Calculated properties

FePt8Al2 in C2/m, monoclinic by r²SCAN → states at Fermi level with spin-orbit coupling 0.66 per eV per atom, cohesive energy with spin-orbit coupling 5.33 eV/atom
VF4 in I4/mmm by r2SCAN+U+rVV10 → volume 12 Å³ per atom [measured: VF4 (P21/c): volume 12.83 Å³/atom (diffraction)]
RaTiTeO6 in P-31c, trigonal by r²SCAN → distance to the next valence band 0.20 eV
Sc6Mn2In in Immm by r²SCAN → volume 22 Å³ per atom
YFePdSi2 in I-4m2, tetragonal by r²SCAN → quadrupole coupling size (Pd) 43.3 MHz, highest NQR line (Pd) 13.0 MHz, field gradient Vzz (Si) 1.66 ×10²¹ V/m², field gradient's asymmetry (Si) 0.90
Cs3Sr2PaS6 in C2/m, monoclinic by HSE06 → calculated least direct gap 3.45 eV, calculated band gap with spin-orbit coupling 3.34 eV, calculated least direct gap with spin-orbit coupling 3.34 eV
SiC6N4H8F6 in Cmmm, orthorhombic by r2SCAN+rVV10 → electron density of states mass 4.6 m_e, effective density of conduction states at 300 K 2.5e+20 per cm³, distance to the next conduction band 0.90 eV, hole mass 1.6 m_e, hole density of states mass 3.3 m_e, effective density of valence states at 300 K 1.5e+20 per cm³
HgCd3Se4 in P-43m, cubic by GW (G0W0@r2SCAN) → calculated band gap 1.1 eV